CrN3Y2 in C2/m, no. 12 | DFT (r2SCAN) | volume: 13.0 Å³ per atom
AsCa2LiNaP in Pm, no. 6 | DFT (r2SCAN) | volume: 25.1 Å³ per atom
Ruddlesden-Popper distrontium titanate, +0.5% biaxial strain in the (110) plane | PET-OMAD-S (machine-learned potential) | volume: 13.5 Å³ per atom [expt.: unstrained Sr2TiO4 (I4/mmm): volume 13.58 Å³/atom (diffraction)]
BaCu4Pt2 in I4/mmm, no. 139 | vdW-DF-cx | volume: 16.0 Å³ per atom
KAlS2 in C2/c | DFT (PBEsol) | volume: 26.2 Å³ per atom
YSc2In2N5 in R-3m, -2.25% biaxial strain in the (0001) plane | PET-OMAD-S+D3(BJ) (machine-learned potential) | volume: 11.7 Å³ per atom
CdHgSe2 in Cm, no. 8 | DFT (r2SCAN) | volume: 29.2 Å³ per atom
Ru4GeSi in P4/mmm | r2SCAN+SOC | volume: 15.1 Å³ per atom
MgYNi2Si2 in P-3m1 | SCAN | volume: 15.4 Å³ per atom
LiTiPdGa in F-43m | PET-OMAD-S+D3(BJ) (machine-learned potential) | volume: 13.4 Å³ per atom
ScAlB4 in P6/mmm, 1 + 1 superlattice | mBEEF | volume: 9.2 Å³ per atom
AuGaSSe in P63mc | r2SCAN+D3(BJ)-ATM | volume: 23.0 Å³ per atom
Ag2AuNaS2 in C2/m, no. 12 | hybrid DFT (HSE06) | volume: 28.2 Å³ per atom
Cd2SnPbGe2P2As2 in P1 | vdW-DF2 | volume: 28.5 Å³ per atom
At6F3LaLu2 in Cm, no. 8 | r2SCAN+D3(BJ) | volume: 30.2 Å³ per atom
BeHg3Te4 in I-42m | r2SCAN+SOC | volume: 31.4 Å³ per atom
BrCs2H3K2 in Pmmm, no. 47 | DFT (r2SCAN) | volume: 33.7 Å³ per atom
Pt3S4Se2SnTe2 in P1, no. 1 | HSE06+D3(BJ) | volume: 20.2 Å³ per atom
Ta2W2Nb in I4mm | hybrid DFT (HSE06) | volume: 17.0 Å³ per atom
rutile germanium oxide | hybrid DFT (HSE06) | volume: 9.3 Å³ per atom [expt.: volume 9.26 Å³/atom (diffraction)]
GaMg2Pd3 in P-3m1, no. 164 | PET-OMAD-S (machine-learned potential) | volume: 14.9 Å³ per atom
rock salt barium monotelluride in Fm-3m, no. 225 | optPBE-vdW | volume: 44.2 Å³ per atom [expt.: volume 42.62 Å³/atom (diffraction)]
AlInSb2 in P4/mmm, no. 123 | BEEF-vdW | volume: 26.5 Å³ per atom
β-white elemental phosphorus, at 1 GPa | PET-MAD-S 1.6+D3(BJ) (machine-learned potential) | volume: 23.7 Å³ per atom [expt.: P (P-1) at ambient pressure: volume 26.47 Å³/atom (158 K, diffraction)]
Cu2Ge2La in I4/mmm, no. 139 | DFT (r2SCAN) | volume: 18.1 Å³ per atom
HfI6Ru in P-31m, no. 162, +0.75% biaxial strain in the (0001) plane | PET-MAD-S 1.6+D3(BJ) (machine-learned potential) | volume: 35.3 Å³ per atom
Hf2Al in I4/mmm | DFT (r2SCAN) | volume: 20.1 Å³ per atom
AlMoTi2 in P4/mmm, no. 123 | r2SCAN+SOC | volume: 16.0 Å³ per atom
AgCa10Cu in I4/mmm, no. 139, +2.4% biaxial strain in the (110) plane | DFT-LDA | volume: 34.5 Å³ per atom
Zn3V2O8 in P-1, at 10 GPa | DFT-LDA | volume: 10.1 Å³ per atom
Ga3Os in P4_2/mnm, no. 136, -2.4% biaxial strain in the (001) plane | DFT (r2SCAN) | volume: 17.4 Å³ per atom
Ga2In3P2Sb3 in C2, no. 5, -0.8% biaxial strain in the (010) plane | MACE-MPA-0 (machine-learned potential) | volume: 29.1 Å³ per atom